Simulation summary

compound	symmetry	system	method	remark	result	measured
Be3Hg2ZnTe6	#156	-	rev-vdW-DF2+U	doubtful: the gap is so narrow that the bands may be inverted	electron effective mass 0.06 mₑ	-
YK2BiSeS3	#6	on the lattice of YTl2BiSeS3	r2SCAN	-	minimum optical phonon frequency ω_min at the Γ point (imaginary modes negative) 45.97 cm-1; relative permittivity εr (electronic contribution, averaged over directions) 5.596; mean long-wavelength refractive index 2.365	-
Zn4Te3Se	#38	-	BEEF-vdW	-	electron effective mass 0.09 mₑ	-
LiYTe2	#156	-	WC	-	electron effective mass 0.62 mₑ	-
CdRuPdIn	F-43m	-	HISS+SOC	-	minimum optical phonon frequency ω_min at the Γ point (imaginary modes negative) 158.0 cm-1	-
AgCuAlIn3	#24	-	rev-vdW-DF2	doubtful: it includes the strain energy of another functional's geometry	E_form 0.02 eV atom⁻¹	-
Zn4SSeTe2	P3m1	-	SevenNet-l3i5 (machine-learned potential)	-	minimum optical phonon frequency ω_min at the Γ point (imaginary modes negative) 33.10 cm-1	-
2H-niobium disulfide	#194	-	r2SCAN+D3(BJ)	without LO-TO splitting	highest-frequency Γ mode without LO–TO splitting 409 cm-1	NbS2 (3-layer polytype, R3m): highest zone-centre phonon = 450 cm⁻¹ (Raman spectroscopy)
TiCoNiAl	#47	-	PBEsol+DMFT	-	calculated E_gap 0.00 eV	-
Pb2HfSnO6	Imm2	-	r2SCAN	-	minimum optical phonon frequency ω_min at the Γ point (imaginary modes negative) -30.68 cm-1; relative permittivity εr (electronic contribution, averaged over directions) 5.173; mean long-wavelength refractive index 2.274	-
NaBeAs	#129	-	PBEsol+D3(BJ)	-	atomic volume 16.2 Å^3/atom	NaBeAs (P63/mmc): volume = 18.85 Å³/atom (diffraction)
TaIrNiZn	#119	-	SevenNet-l3i5 (machine-learned potential)	-	atomic volume 14.3 Å^3/atom	-